Simulation summary

| compound | space group | theory | E_form [eV/atom] | measured |
|---|---|---|---|---|
| Ir2PrB2 | Fddd | r2SCAN | -0.8 | - |
| Pa3Sb4 | I-43d | PBEsol | -0.5 | - |
| Fe6ZnO7 | C2 | r2SCAN+U | -1.5 | - |
| Na5PS4I2 | Amm2 | r2SCAN+rVV10 | -1.1 | - |
| TiTe | P-6m2 | r2SCAN+rVV10 | -0.7 | - |
| B2 MgY | Pm-3m | r2SCAN | -0.1 | formation enthalpy -25.3 kJ/mol (by calorimetry) |
| sodium aluminum fluoride (Na3AlF6) | R3 | PBEsol | -3.1 | Na3AlF6 (P21/c): formation enthalpy -3305.4 kJ/mol, or -3.4258 eV/atom (298 K) |
| Mg2CuIBr4 | P2_1/m | r2SCAN+rVV10 | -1.3 | - |
| AlLiCs2P2 | Ibam | r2SCAN+rVV10 | -0.8 | - |
| scandium chloride (ScCl3) | R-3 | rev-vdW-DF2 | -2.3 | formation enthalpy -922 kJ/mol (298 K) |
| ZnICl | P4_2/nmc | rev-vdW-DF2 | -0.9 | - |
| CsNbWO6 | P41 | BEEF-vdW | -2.5 | - |
| CaMg2 | P63/mmc | r2SCAN | -0.1 | formation enthalpy -39.3 kJ/mol |
| NaCsSe | P4/nmm | r2SCAN+rVV10 | -1.3 | - |
| Ba2UO5 | C2/c | r2SCAN | -3.4 | - |
| CaY2H4O2 | P-3m1 | r2SCAN | -1.9 | - |